Simulation summary

| compound | symmetry | case | theory | remark | result | measured |
|---|---|---|---|---|---|---|
| G-phase MnAl<sub>12</sub> | - | Pb replacing Mn, substituted fraction x = 1/4 | OFR2 | - | DOS near E<sub>F</sub> (about ±0.4 eV) 0.377 states/eV per atom | - |
| orthorhombic Au<sub>3</sub>Zn<sub>13</sub> | Amm2, #38 | neutral interstitial N atom, 32-atom supercell | HSE06 | - | DOS near E<sub>F</sub> (about ±0.4 eV) 0.218 states/eV per atom | - |
| Mg4CuGa | I422 | Ag substituting for Mg, 1 in 16 | r2SCAN+SOC | - | DOS near E<sub>F</sub> (about ±0.4 eV) 0.339 states/eV per atom | - |
| cubic rubidium hexachlorotechnetate (Rb<sub>2</sub>TcCl<sub>6</sub>) | Fm-3m, #225 | neutral missing Rb atom, 36-atom supercell | r2SCAN | - | DOS near E<sub>F</sub> (about ±0.4 eV) 0.885 states/eV per atom | - |
| 1T-tantalum disulphide | P-3m1, #164 | Ru replacing Ta, substituted fraction x = 1/9 | HSE06 | - | DOS near E<sub>F</sub> (about ±0.4 eV) 0.315 states/eV per atom | - |
| orthorhombic GdYC<sub>4</sub> | Cmmm, #65 | - | PBEsol | - | DOS near E<sub>F</sub> (about ±0.4 eV) 0.317 states/eV per atom; spin polarisation in the vicinity of the Fermi level -20.97 %; maximum local spin moment 6.733 μ_B; energy of mixing ΔE<sub>mix</sub> (reference states: YC<sub>2</sub> and GdC<sub>2</sub>, both in space group I4/mmm) 0.870 meV atom⁻¹ | - |
| trigonal Y<sub>3</sub>IrPd<sub>2</sub>Al<sub>3</sub> | P31m, #157 | - | r2SCAN | - | DOS near E<sub>F</sub> (about ±0.4 eV) 0.650 states/eV per atom | - |
| Zr4AlC3 | P63/mmc | - | r2SCAN | - | DOS near E<sub>F</sub> (about ±0.4 eV) 0.234 states/eV per atom | - |
| hexagonal Ta<sub>3</sub>AlB<sub>8</sub> | P6/mmm, #191 | - | r2SCAN | - | DOS near E<sub>F</sub> (about ±0.4 eV) 0.235 states/eV per atom | - |
| AlTaSe4 | P2/m | - | OFR2 | - | DOS near E<sub>F</sub> (about ±0.4 eV) 0.206 states/eV per atom | - |
| orthorhombic Pd<sub>2</sub>PtNi<sub>5</sub> | Cmmm, #65 | - | mBEEF | - | DOS near E<sub>F</sub> (about ±0.4 eV) 1.006 states/eV per atom; spin polarisation in the vicinity of the Fermi level -67.01 %; maximum local spin moment 0.916 μ_B | - |
| tetragonal dicobalt boride (Co<sub>2</sub>B) | I4/mcm, #140 | - | OFR2 | - | DOS near E<sub>F</sub> (about ±0.4 eV) 0.932 states/eV per atom; spin polarisation in the vicinity of the Fermi level -50.75 %; maximum local spin moment 1.110 μ_B | ordered moment = 0.8 μB (tetragonal CuAl2-type, for Co) |
| cubic CrFe<sub>4</sub>Rh | F-43m, #216 | neutral missing Fe atom, 24-atom supercell | r2SCAN | - | DOS near E<sub>F</sub> (about ±0.4 eV) 0.973 states/eV per atom; spin polarisation in the vicinity of the Fermi level 17.52 %; total magnetization of the cell 58.71 μ_B; maximum local spin moment 3.188 μ_B | - |
| cubic Ti<sub>6</sub>IrPd | Pm-3, #200 | Ag replacing Ir, substituted fraction x = 1/4 | optB88-vdW | - | DOS near E<sub>F</sub> (about ±0.4 eV) 1.379 states/eV per atom | - |
| tetragonal MgPt<sub>3</sub> | I4/mmm, #139 | - | MS0 | - | DOS near E<sub>F</sub> (about ±0.4 eV) 0.659 states/eV per atom | - |
| ZrMoSeTe3 | P3m1 | neutral Te vacancy (site 3 of 3), 24-atom cell | LDA | doubtful: the average over energy may be far from the value at the Fermi level itself, and can even change the other way | DOS near E<sub>F</sub> (about ±0.4 eV) 0.300 states/eV per atom | - |
| Ca3N | P63/mcm | neutral H interstitial, 24-atom cell | SOGGA | - | DOS near E<sub>F</sub> (about ±0.4 eV) 0.515 states/eV per atom | - |
| MgLa3Al2 | P-3m1 | Zr substituting for La (next to 4 Al and 4 Mg), 1 in 18 | r2SCAN+SOC | - | DOS near E<sub>F</sub> (about ±0.4 eV) 0.655 states/eV per atom | - |
| orthorhombic Pt<sub>2</sub>Cu<sub>5</sub>Zn | Pbam, #55 | Ga replacing Cu (site 3 of 3), substituted fraction x = 1/20 | PBEsol | - | DOS near E<sub>F</sub> (about ±0.4 eV) 0.236 states/eV per atom | - |
| CaZn4Ge3 | P4/mmm | Ga substituting for Ge (5-fold site), 1 in 12 | rMS-RPBEl | - | DOS near E<sub>F</sub> (about ±0.4 eV) 0.199 states/eV per atom | - |
| hexagonal MgZr<sub>6</sub>Sn | P-6m2, #187 | - | HSE06 | - | DOS near E<sub>F</sub> (about ±0.4 eV) 0.607 states/eV per atom | - |
| A15 Ta<sub>3</sub>Sn | - | Li replacing Sn, substituted fraction x = 1/8 | PBEsol | - | DOS near E<sub>F</sub> (about ±0.4 eV) 1.071 states/eV per atom | - |
| orthorhombic Zr<sub>3</sub>AlN | Cmcm, #63 | - | r2SCAN+rVV10 | - | DOS near E<sub>F</sub> (about ±0.4 eV) 0.546 states/eV per atom | - |
| tetragonal MgYAu<sub>2</sub> | P4/mmm, #123 | - | WC | - | DOS near E<sub>F</sub> (about ±0.4 eV) 0.524 states/eV per atom | - |
| hexagonal Fe<sub>6</sub>In<sub>2</sub>B | P-62m, #189 | - | HISS | - | DOS near E<sub>F</sub> (about ±0.4 eV) 0.216 states/eV per atom; spin polarisation in the vicinity of the Fermi level -6.27 %; maximum local spin moment 3.009 μ_B | - |
| orthorhombic Sc<sub>5</sub>Co<sub>2</sub>Ag | Fmmm, #69 | - | PBEsol | - | DOS near E<sub>F</sub> (about ±0.4 eV) 1.012 states/eV per atom | - |
| hexagonal Ba<sub>3</sub>Sr | P-6m2, #187 | - | WC | - | DOS near E<sub>F</sub> (about ±0.4 eV) 1.467 states/eV per atom | - |
| Ti<sub>2</sub>AlC MAX phase | P6<sub>3</sub>/mmc, #194 | Sc replacing Ti, dopant: Sc, 6.25% | MS-PBEl | - | DOS near E<sub>F</sub> (about ±0.4 eV) 0.388 states/eV per atom | - |
| ScRh2Si2 | I4/mmm | Pt substituting for Rh, 1 in 10 | AM05 | - | DOS near E<sub>F</sub> (about ±0.4 eV) 0.451 states/eV per atom | - |
| hexagonal LaAg<sub>3</sub>Zn<sub>2</sub> | P6/mmm, #191 | - | HSE06 | - | DOS near E<sub>F</sub> (about ±0.4 eV) 0.468 states/eV per atom | - |
| delta-Pd<sub>2</sub>Al<sub>3</sub> | - | Cu replacing Al (11-fold site), dopant: Cu, 5.56% | PBEsol | - | DOS near E<sub>F</sub> (about ±0.4 eV) 0.278 states/eV per atom | - |
| monoclinic Ni<sub>6</sub>Cu<sub>4</sub>Sn<sub>3</sub>Bi | Cm, #8 | Sb replacing Sn (8-fold site), substituted fraction x = 1/9 | r2SCAN | doubtful: the cells may differ in a second way, such as a distortion that only some of them made, so their differences needn't come from the stated change | DOS near E<sub>F</sub> (about ±0.4 eV) 0.537 states/eV per atom | - |